First-principles data

Compound & Symmetry & Case & Method & Remark & Result & experimental value \\
\hline
BaAu2SiTe3Se & P1, #1 & - & r2SCAN & doubtful & direction-averaged optical dielectric constant 7.629; mean long-wavelength refractive index 2.762 & - \\
CdHg2ZnTeS3 & Amm2 & - & vdW-DF3-opt2 & doubtful: it includes the strain energy of another functional's geometry & excess enthalpy over a mechanical mixture of Amm2 CdHg2ZnTe4 and Amm2 CdHg2ZnS4 7.529 meV atom⁻¹ & - \\
Sr4CdHgAs4 & Cm, #8 & (001)-plane biaxial strain: +1%, cell clamped out of plane & HSE06 & - & theoretical Eg (direct) 0.820 eV; strain energy Es 2.013 meV atom⁻¹; average in-plane stress (σxx + σyy)/2 (tensile > 0) 1.084 GPa & - \\
CuAlSeTe & Cc, #9 & - & LDA & - & CBM effective mass 0.11 m_0 & - \\
LiI & P-3m1, #164 & +1% axial strain along [1-100] at fixed cross-section & rVV10 & - & lowest optical phonon frequency at Γ (imaginary shown as negative) 45.09 cm-1 & - \\
PtAg5 & P-62m & - & r2SCAN & - & product of resistivity and electron mean free path along the c direction 11.49 10⁻¹⁶ Ω m² & - \\
ZrNbMoRu & F-43m & - & r2SCAN & - & electron-phonon resistivity at 300 K 18.8 μΩ·cm & - \\
CaIrSi3 & I4mm, #107 & - & PBEsol & - & electronic DOS in a window of about ±0.2 eV centered on the Fermi energy 0.376 states/eV per atom & - \\
Sr2CaIn3Bi6 & C2/m, #12 & strained +1.5% in shear between [001] and [010] & r2SCAN & - & electronic DOS in a window of about ±0.4 eV centered on the Fermi energy 0.426 states/eV per atom; strain energy Es 0.245 meV atom⁻¹; stress in shear 0.177 GPa & - \\
ordered Mg0.5Cd0.5O & Pmmn, #59 & - & HSE06 & - & theoretical energy band gap 2.51 eV & - \\
AlB2-type MgB2 & - & strained +4.5% in shear between [1-100] and [11-20] & r2SCAN & without LO-TO splitting & ω_max(Γ) 708 cm-1 & - \\
LuInSe2 & R3m, #160 & (0001) biaxial strain, ε = -1% & HSE06 & - & lowest optical phonon frequency at Γ (imaginary shown as negative) 39.78 cm-1 & - \\
Rh2CuAl3 & P3m1, #156 & - & PBEsol & - & lowest optical phonon frequency at Γ (imaginary shown as negative) 71.67 cm-1; ρph(300 K) in the ab plane 16.79 μΩ·cm; 300 K lattice-scattering resistivity along c 60.19 μΩ·cm; EPC constant λ 0.364; mean free path of electrons at 300 K 5.995 nm & - \\
In2AlGa3P6 & P1 & - & HSE06 & - & theoretical energy band gap 2.29 eV & - \\
Li3ClI2 & Imm2 & +0.75% biaxial strain in the (001) plane & PBEsol & - & theoretical Eg (direct) 4.159 eV & - \\
Sc3Pd2Ni & P4/mmm, #123 & uniaxially strained by -3% along [110] & HSE06 & - & lowest optical phonon frequency at Γ (imaginary shown as negative) 72.62 cm-1 & - \\
W3VCN & Imm2, #44 & (010) biaxial strain, ε = +1.5% & PBEsol & - & lowest optical phonon frequency at Γ (imaginary shown as negative) 101.2 cm-1 & - \\
SrZn2As2 & P-3m1, #164 & - & r2SCAN & - & volume 22.4 Å3/atom & - \\
Ba2La2O2S3 & C2/m & - & r2SCAN & - & static εr 15.3 & - \\
Hf2Ti2C3 & I4/mmm & - & r2SCAN+SOC & - & electronic DOS in a window of about ±0.2 eV centered on the Fermi energy 0.438 states/eV per atom & - \\
Pt2Ni2CuRu3 & Fmmm & -1% biaxial strain in the (001) plane & PBEsol & - & electronic DOS in a window of about ±0.2 eV centered on the Fermi energy 1.488 states/eV per atom; strain energy Es 2.574 meV atom⁻¹; average in-plane stress (σxx + σyy)/2 (tensile > 0) -3.471 GPa & - \\
CdSnPAs & I212121, #24 & (100) biaxial strain, ε = +2% & PET-OMAD-S (machine-learned potential) & without LO-TO splitting & ω_max(Γ) 311 cm-1 & - \\
TiCo2ZnGe2 & P-3m1, #164 & - & PBEsol & - & electron-phonon resistivity at 300 K 39.9 μΩ·cm & - \\
Rb2P2SO5 & Imm2, #44 & keeping the Cs2P2SO5 lattice & PBEsol & - & average nearest-neighbor distance ⟨dNN⟩ 1.905 angstrom; average first-shell bond length around the Rb site 3.620 angstrom & - \\
Nb5Sn & Cmmm, #65 & - & MACE-MPA-0 (machine-learned potential) & - & volume 18.7 Å3/atom & - \\
K3RbBeAs2 & R3m & - & r2SCAN+D3(BJ)-ATM & - & static εr 7.6 & - \\
Hg6STe5 & C222, #21 & - & PBEsol & - & heat of formation -0.15 eV per atom & - \\
Cs2TlVSe4 & I-42m, #121 & uniaxially strained by -0.75% along [110] & HSE06 & - & lowest optical phonon frequency at Γ (imaginary shown as negative) 28.66 cm-1 & - \\
Sr2Ru4Si3Ge & Amm2, #38 & at 10 gigapascals & r2SCAN-L & - & electronic DOS in a window of about ±0.2 eV centered on the Fermi energy 0.371 states/eV per atom & - \\
SrPd2SnP & I4mm, #107 & - & r2SCAN & without LO-TO splitting & ω_max(Γ) 246 cm-1 & - \\
trigonal Cs3Sb2Cl9 & P-3m1, #164 & - & r2SCAN & - & volume 33.5 Å3/atom & Cs3Sb2Cl9 (P321): volume = 33.68 Å³/atom (diffraction) \\
Hf3MoN & Pm-3m, #221 & - & SevenNet-0 (machine-learned potential) & - & bulk modulus B0 182 GPa & - \\